Calculated properties

| formula | symmetry | case | theory | remark | result | experimental value |
|---|---|---|---|---|---|---|
| Au₃MnTi₄ | P4/mmm, no. 123 | Ti-site Zr (Zr(Ti)) (13-fold site), x_Zr = 25% | r²SCAN+rVV10 | - | D(E) averaged from about 0.4 eV below to about 0.4 eV above EF 0.759 states/eV per atom; spin polarization near the Fermi level 10.31 %; net μ_spin per cell 1.953 μ_B; max. atomic spin moment ms 0.860 μ_B | - |
| Ag₂NaSbBr₆ | R3, no. 146 | neutral Cu interstitial defect (Cuᵢ), simulation box of 30 atoms | r²SCAN+D3(BJ) | - | net μ_spin per cell 1 μ_B; max. atomic spin moment ms 0.424 μ_B | - |
| Zr2CrN3 | Immm | (010) surface, 4.5 Å film | PET-OMat-S (machine-learned potential) | - | surface energy σ 0.87 J/m² | - |
| spinel V₂FeO₄ | - | Fe-site Mg (Mg(Fe)), 1 out of 4 | HISS | doubtful: the cell isn't fully relaxed | D(E) averaged from about 0.4 eV below to about 0.4 eV above EF 0.000 states/eV per atom; net μ_spin per cell 4 μ_B; max. atomic spin moment ms 3.486 μ_B | - |
| YCuP | I41md | (110) surface, 5.5 Å film | DFT (LDA) | doubtful: it includes the strain energy of another functional's geometry | surface energy σ 1.60 J/m² | - |
| PtHfSe₂Te₂ | Cm, no. 8 | free-standing 2D crystal, number of layers: 1 | HSE06+D3(BJ) | doubtful: it includes the strain energy of another functional's geometry | E_f -0.63 eV/atom | - |
| Ti4Ru | R-3m | (10-10) surface, 8.9 Å film | HSE03 | - | computed energy band gap 0.00 eV | - |
| TiZr₃Te₁₂ | Cm, no. 8 | - | r²SCAN+D3(BJ) | - | volumetric mass density 6.658 g/cm3; mean nearest-neighbor separation 2.861 Å; lattice constant a 11.77 Å; cell parameter along the b axis 7.801 Å; c lattice constant 11.03 Å; β (conventional cell) 114.1 degrees | - |
| BiSrO₃ | R3̄, no. 148 | - | PBEsol+D3 | - | computed energy band gap 0.42 eV | - |
| AlGa₃P₃Sb | Amm2, no. 38 | Al-site Sn (Sn(Al)), 1 out of 4 | DFT-r2SCAN | - | computed largest energy gap near the Fermi level 0.399 eV; computed electronic gap between occupied and empty levels 0.000 eV | - |
| litharge (lead(II) oxide) | - | Pb-site Ti (Ti(Pb)), 1 out of 16 | r²SCANh+SOC | - | computed largest energy gap near the Fermi level 1.744 eV; computed electronic gap between occupied and empty levels 0.315 eV | undoped PbO (tetragonal alpha-PbO, P4/nmm): band gap = 1.9 eV (optical measurement) |
| Hf₅S₂Se₆Te₂ | P3m1, no. 156 | Te-site P (P(Te)) (site 1 of 2), 1 out of 6 | r²SCAN+D3(BJ) | - | lattice constant a 3.749 Å; c lattice constant 31.33 Å; mean dopant–neighbour distance over the 3 closest atoms 2.559 Å; lattice volume change on a per-atom basis -0.979 % | - |
| calcium fluoride | Pnma, no. 62 | - | DFT-r2SCAN | - | E_f -4.23 eV/atom | CaF2 (fluorite, Fm-3m): formation enthalpy = -1219.6 kJ/mol (298.15 K) |
| Ta2Si | I4/mcm | Ti substituting for Ta, 1 in 16 | DFT-r2SCAN | - | lattice constant a 6.164 Å; c lattice constant 5.043 Å; mean dopant–neighbour distance over the 15 closest atoms 3.006 Å; lattice volume change on a per-atom basis -0.278 % | - |
| Zn₂Cu₂Mg₃P₄ | P3̄m1, no. 164 | neutral Cu-on-Zn antisite (Cu(Zn)), 33-atom cell, μi = μi(pure element) | DFT-PBEsol | - | formation energy E_f -0.08 eV | - |
| NiCo (101̄1) | P3̄m1, no. 164 | 8.2 Å thick | DFT-PBEsol | - | surface energy σ 3.08 J/m² | - |